Calculated properties

Ta2Co2AlAs (Ama2, no. 40)
functional: DFT-HSE06
formation enthalpy: -0.39 eV/atom

Zr3Au5 (P4/mmm)
functional: PET-OMat-S (machine-learned potential)
formation enthalpy: -0.58 eV/atom

BaRh2Sn (Pmmn, no. 59)
functional: DFT-r2SCAN
formation enthalpy: -0.47 eV/atom

Sn3Pt2Se10 (P-3m1, no. 164)
functional: BEEF-vdW
remark: doubtful: it includes the strain energy of another functional's geometry
formation enthalpy: -0.31 eV/atom

Ge2Si7C3 (Cm, no. 8)
functional: optB88-vdW
remark: doubtful: it includes the strain energy of another functional's geometry
formation enthalpy: 0.27 eV/atom

CdGa2 (I4/mmm, no. 139)
functional: WC
formation enthalpy: 0.03 eV/atom

Y2Pt3PdAl2 (P3m1, no. 156)
functional: DFT-r2SCAN
formation enthalpy: -1.22 eV/atom

Sr3Mg2Ag2As4 (P-3m1, no. 164)
functional: DFT-PBEsol
formation enthalpy: -0.87 eV/atom

Sr2FeO3Cl (P4/nmm)
functional: rev-vdW-DF2
formation enthalpy: -2.47 eV/atom

LiAg2Cl3 (Cmcm, no. 63)
functional: DFT-r2SCAN
formation enthalpy: -1.09 eV/atom

Ti3Co4Ag (R-3m, no. 166)
functional: rMS-RPBEl
formation enthalpy: -0.25 eV/atom

indium monosulfide (InS) (Pm-3m, no. 221)
functional: DFT-HSE06
remark: doubtful: it includes the strain energy of another functional's geometry
formation enthalpy: -0.12 eV/atom
observed: InS (Pnnm): formation enthalpy -133.9 kJ/mol (298 K)

CaMgAu2Si2 (P-3m1, no. 164)
functional: DFT-PBEsol
formation enthalpy: -0.53 eV/atom

Al6BSb7 (R3m, no. 160)
functional: PET-OMat-S (machine-learned potential)
formation enthalpy: 0.01 eV/atom

Cd8Se3Te5 (P3m1)
functional: DFT-r2SCAN
formation enthalpy: -0.62 eV/atom

As2O2Te (I4/mmm, no. 139)
functional: DFT (LDA)
remark: doubtful: it includes the strain energy of another functional's geometry
formation enthalpy: -0.63 eV/atom

Hf2VS2Se4 (P-3m1)
functional: DFT (LDA)
remark: doubtful: it includes the strain energy of another functional's geometry
formation enthalpy: -1.19 eV/atom

HgO (I4/mmm)
functional: DFT-PBEsol
formation enthalpy: -0.22 eV/atom
observed: HgO (Pnma): formation enthalpy -91 kJ/mol (298 K, Kubaschewski thermochemical tables)

Nb4Ru3PtSi8 (I-42m)
functional: PET-OMat-S (machine-learned potential)
formation enthalpy: -0.42 eV/atom

zinc zirconate (ZnZrO3) (I4/mcm, no. 140)
functional: DFT-r2SCAN
formation enthalpy: -2.47 eV/atom

WMoS4, sheet
functional: MACE-MPA-0 (machine-learned potential)
formation enthalpy: -0.86 eV/atom

RuCoNiAl3 (P-3m1, no. 164), P-3m1-ordered, unlike-pair fraction 0%
functional: DFT-PBEsol
formation enthalpy: -0.65 eV/atom

Sc3Mn2PtGe3 (Amm2, no. 38), FM ordering
functional: DFT-r2SCAN
formation enthalpy: -0.86 eV/atom

C4S6 (P21/c)
functional: rVV10
formation enthalpy: 0.17 eV/atom

V2CSb (P6_3/mmc, no. 194)
functional: DFT-HSE06
formation enthalpy: -0.38 eV/atom

KSrP (P4/nmm, no. 129)
functional: LAK
formation enthalpy: -0.84 eV/atom

URhAl (P-62m, no. 189)
functional: DFT-r2SCAN
remark: doubtful
formation enthalpy: -0.69 eV/atom

Fe2WCSn (P4/mmm, no. 123)
functional: DFT (LDA)
remark: doubtful: it includes the strain energy of another functional's geometry
formation enthalpy: 0.16 eV/atom

UPt2Si2 (P4/nmm, no. 129)
functional: DFT-HSE06
remark: doubtful: it includes the strain energy of another functional's geometry
formation enthalpy: -1.17 eV/atom

Rb2CdSnTe4 (I-42m, no. 121)
functional: DFT-r2SCAN
formation enthalpy: -0.80 eV/atom

C54H58Sn2 (P-1, no. 2)
functional: r²SCAN+D3(BJ)
remark: doubtful: it includes the strain energy of another functional's geometry
formation enthalpy: -0.05 eV/atom

HfAuMn (I4mm, no. 107)
functional: DFT-PBEsol
remark: not the ground state
formation enthalpy: -0.21 eV/atom